C15 ScCo2: theory against experiment

Formation energy. Calculations give -0.353 eV/atom with MACE-MPA-0 (a learned potential that was trained on PBE), at its own relaxed structure and not DFT's, -0.207 eV/atom with PBE0, -0.37 eV/atom with PBEsol, -0.403 eV/atom with vdW-DF2, -0.296 eV/atom with MS2, -0.372 eV/atom with vdW-DF-cx, -0.275 eV/atom with r2SCAN, -0.437 eV/atom with LDA, -0.357 eV/atom with PBE, -0.378 eV/atom with optB86b-vdW, -0.21 eV/atom with HSE06, -0.351 eV/atom with AM05, -0.259 eV/atom with r²SCAN0 and -0.327 eV/atom with revTPSS. Measurements give -97.49 kJ/mol, or -0.3368 eV/atom (formation enthalpy, powder, direct synthesis calorimetry) and -97.5 kJ/mol, or -0.337 eV per atom (formation enthalpy, give or take 0.022, by direct synthesis calorimetry).

Volume. Calculations give 12.73 Å³/atom with AM05, 15.04 Å³/atom with HSE06, 12.34 Å³/atom with LDA, 13.93 Å³/atom with BEEF-vdW, 13.54 Å³/atom with r²SCAN+D4, 13.05 Å³/atom with vdW-DF-cx, 13.65 Å³/atom with PBE, 13.4 Å³/atom with optB88-vdW, 13.14 Å³/atom with OFR2, 14.66 Å³/atom with LAK, 12.96 Å³/atom with PBEsol, 13.67 Å³/atom with r2SCAN, 13.26 Å³/atom with rev-vdW-DF2 and 13.73 Å³/atom with PET-OMATPES (a learned potential that was trained on r²SCAN), at its own relaxed structure and not DFT's. In the lab it is 13.63 Å³/atom (diffraction).

Debye temperature. Calculations give 418.1 K with PBEsol, 390.6 K with MACE-MPA-0 (machine-learned potential) and 379.2 K with PET-OMat-S (machine-learned potential). Measurements give 457 K (MgCu2 type, calorimetric, extrapolated to 0 K).

Band gap. Calculations give 0.00 eV with revPBE, 0.00 eV with r2SCAN, 0.00 eV with HISS, 0.00 eV with PBE, 0.00 eV with PBEsol, 0.00 eV with WC, 0.00 eV with PBEsol+DMFT, 0.00 eV with r²SCAN+rVV10, 0.00 eV with optB86b-vdW, 0.00 eV with vdW-DF-C09, 0.00 eV with PBE+rVV10L, 0.00 eV with PBEsol+SOC, 0.00 eV with OFR2 and 0.00 eV with LDA. Experiment gives 0 eV (MgCu2 type, a metal, no gap).

Lattice constant a. Calculations give 6.808 Å with revTPSS, 6.666 Å with LDA, 6.855 Å with r²SCAN+D3, 6.828 Å with rev-vdW-DF2, 6.891 Å with r2SCAN, 6.874 Å with r²SCAN+D4, 6.851 Å with optB88-vdW, 6.97 Å with RPBE, 7.06 Å with LAK, 6.775 Å with PBEsol, 6.968 Å with BLYP, 6.95 Å with revPBE, 6.807 Å with PBE+D3 and 6.894 Å with PBE. Measurements give 6.928 Å (MgCu2 type), 6.89 Å (diffraction) and 6.921 Å (C15 Cu2Mg type).